Calculated properties

| Compound | Symmetry | System | Theory | Mean atomic volume [A^3/atom] | expt. |
|---|---|---|---|---|---|
| ZrAl2SrO6 | R32 | - | PBE | 10.5 | - |
| lead(II) metasilicate | Pm-3m | - | LDA | 10.0 | PbSiO3 (P2/c): volume = 14.93 Å³/atom (diffraction) |
| TaCs3O8 | I-42m | - | LDA | 17.2 | - |
| Ni5PtFe2 | P4/mmm | uniaxial strain ε = +0.5% along [001] | PET-OMat-S (machine-learned potential) | 11.7 | - |